Compound	Space group	Case	Functional	Result	observed
Au₆Cu	R-3m, no. 166	neutral Au-on-Cu antisite defect (Au_Cu), 28-atom cell	PBE	DOS near EF (about ±0.4 eV) 0.288 states/eV per atom	-
vacancy-ordered double perovskite cesium hexachlorozirconate	-	-	HSEsol	calculated band gap Eg 4.96 eV	Cs2ZrCl6 (Fm-3m): optical gap = 4.77 eV (nanostructure, UV-visible absorption onset)
Hf₄TeS₃O₂₀	Pm, no. 6	-	HSE06@PBE	calculated band gap Eg 3.53 eV	-
rock-salt LuS	Fm-3m	(001) surface, 21.2 Å film	PBEsol	average nearest-neighbor distance ⟨dNN⟩ 2.612 Å; vertical distance between the film's topmost and bottommost nuclei 18.96 Å; minimum atomic pair distance r_min 2.520 Å	-